DFT results

r2SCAN meta-GGA predicts that SrRh2Be4P2 (P4/mmm) has a formation enthalpy of -0.67 eV/atom.
G0W0 from r2SCAN (with r2SCAN's spin-orbit coupling added) gives Sn2SeCl2 (P-3m1) a calculated minimum direct band gap (G0W0+SOC) of 1.81 eV and a calculated offset of the smallest direct gap above the band gap in G0W0 with SOC of 0.00 eV.
GW (G0W0 from r2SCAN) predicts that RhSCl (F-43m) has a calculated band gap of 2.05 eV.
HSE06 hybrid DFT gives PbLa2Se4 (I-42d) a volume of 27.1 A^3/atom.
r2SCAN meta-GGA predicts that CsLuO2 (R3m) has a formation enthalpy of -2.83 eV/atom.
r2SCAN meta-GGA gives TlVO2F2 (Pmc2_1) a mass per unit volume of 6.02 g/cm^3, a signed distance to the hull of all other phases (positive above) of 22 meV/atom and a cohesive energy (E_coh) of 4.81 eV/atom.
GW (G0W0 from r2SCAN) predicts that BaZrO2F2 (Cmc21) has a calculated band gap of 6.60 eV.
r2SCAN meta-GGA gives KTiS2 (P6_3/mmc) an intermediate-to-minimum plasma frequency ratio of 6.1.
HSE06 hybrid DFT predicts that Rb2BaHgSb2 (Pmc2_1) has a calculated smallest direct gap of 0.24 eV.
r2SCAN+rVV10 gives Tl4BaV2O8 (I4_1/a) a pressure coefficient of the mean refractive index of 38.49 10⁻³ per GPa, a largest longitudinal-mode acousto-optic figure of merit of 79.7 10⁻¹⁵ s³/kg and a Brillouin figure (n⁷p²/ρv)_max of 1060.1 10⁻⁹ m² s/kg.
r2SCAN meta-GGA gives LiYMg2Sn2 (P-3m1) a mass per unit volume of 4.53 g/cm^3, a signed distance to the hull of all other phases (positive above) of -5 meV/atom, a cohesive energy (E_coh) of 3.13 eV/atom and a density of states at the Fermi level of 0.18 per eV per atom.
HSE06 hybrid DFT predicts that ScNbN2 (P63/mmc) has a calculated band gap of 0.42 eV.
r2SCAN meta-GGA predicts that ThPO (P-3m1) has a volume of 20.9 A^3/atom.
isotropic Eliashberg theory in PBEsol predicts that Hf2Ni (I4/mcm) has a superconducting critical temperature Tc from the isotropic Eliashberg equations of 1.6 K. When it is measured, the superconducting temperature is 0.87 K (C16).
r2SCAN+rVV10 gives HgCdS2 (Ibam) (gap: HSE06, wavelength: 589, thickness: 500) a calculated Kane energy EP of the lowest direct interband transition of 1.98 eV.
G0W0 from r2SCAN (with r2SCAN's spin-orbit coupling added) gives Ga2SiF6 (Fm-3m) a calculated minimum direct band gap (G0W0+SOC) of 7.41 eV and a calculated offset of the smallest direct gap above the band gap in G0W0 with SOC of 0.00 eV.
HSE06 hybrid DFT gives KBiSe2 (R-3m) a calculated smallest direct gap of 2.10 eV. As measured, KBiSe2 (alloy, Fm-3m) has a band gap of 0.84 eV (diffuse reflectance).
r2SCAN meta-GGA predicts that PdSbTe (P213) has a formation enthalpy of -0.37 eV/atom.
r2SCAN meta-GGA predicts that KZn4P3 (R-3m) has a largest principal effective mass of holes of 3.00 m₀, an energy separation between the highest and second-highest valence bands at the VBM k-point of 0.00 eV, a minimum energy separation to the next conduction band for states near the CBM of 0.78 eV, a minimum splitting between the top two valence bands near the VBM of 0.00 eV and an n-type Fermi surface complexity factor Nv*K* of 17.8.
r2SCAN meta-GGA predicts that Na5Ir2(HF2)F10 (C2) (no spin) has a formation enthalpy of -2.26 eV/atom.
r2SCAN+rVV10 gives Li2NiP2 (Cmcm) a frequency of the lowest Γ-point optical mode of 79 cm⁻¹ and a maximum zone-center phonon frequency with LO-TO splitting of 531 cm⁻¹.
r2SCAN meta-GGA predicts that layered LiRhO2 (R-3m) (temperature: 300, grain: 20) has a four-phonon contribution to the total scattering rate of heat-carrying phonons at room temperature (BTE, r2SCAN) of 31 % and a mean free path above which phonons carry half of the heat at room temperature (Boltzmann transport, r²SCAN) of 7.8 nm.
r2SCAN meta-GGA predicts that AgBiO2 (P2_1/m) has a magnetic moment per atom of 0.00 Bohr magnetons per atom.
r2SCAN meta-GGA gives RbNa3Mg4F12 (Pmn2_1) a volume of 11.9 A^3/atom.